{"formula": "Sc6GeTe5(100)", "sg": "C2/m, No. 12", "case": "10.0-Å-thick slab", "xc": "r2SCAN", "surface energy [J/m²]": 0.9}
{"formula": "Bi3Sb3S2Te7", "sg": "P1, No. 1", "case": "two-dimensional crystal, 1-layer-thick film", "xc": "HSE06+D3", "cleavage energy [J/m²]": 0.2}
{"formula": "Np-Sn compound NpSn3", "sg": "P4/mmm, No. 123", "xc": "PBEsol", "cell length a [Å]": 4.589, "c-axis lattice parameter [Å]": 4.528}
{"formula": "zinc vanadium oxide Zn2VO4", "sg": "C2/m, No. 12", "case": "(100) face, 15.2-Å-thick slab", "xc": "r2SCAN", "largest single-site spin moment (m_max) [μ_B]": 0.884}
{"formula": "strontium calcium oxide SrCaO2", "sg": "P4/mmm, No. 123", "case": "nitrogen on the oxygen site (next to 2 Ca and 4 Sr), on 1 of 16 sublattice sites", "xc": "r²SCAN+D3(BJ)-ATM", "total spin moment ms of the cell [μ_B]": 1, "largest single-site spin moment (m_max) [μ_B]": 0.813}
{"formula": "Sc-Co compound Sc5Co", "sg": "C2/m, No. 12", "case": "(110) face, 12.4-Å-thick slab", "xc": "vdW-DF2", "DOS within ~0.2 eV of EF [states/eV per atom]": 1.517}
{"formula": "barium zirconium oxide BaZrO3", "sg": "I4/mcm, No. 140", "case": "tellurium on the zirconium site, on 1 of 8 sublattice sites", "xc": "HSE06", "computed largest gap near EF [eV]": 2.526, "computed HOMO-LUMO energy gap ΔEHL [eV]": 2.526, "observed": "undoped BaZrO3 (perovskite, Pm-3m): band gap 5.0 eV (powder, optical spectroscopy)"}
{"formula": "Co5NiAl6", "sg": "P2/m", "case": "(100) surface, 6.0 Å film", "xc": "PBEsol", "vacuum work function [eV]": 4.9}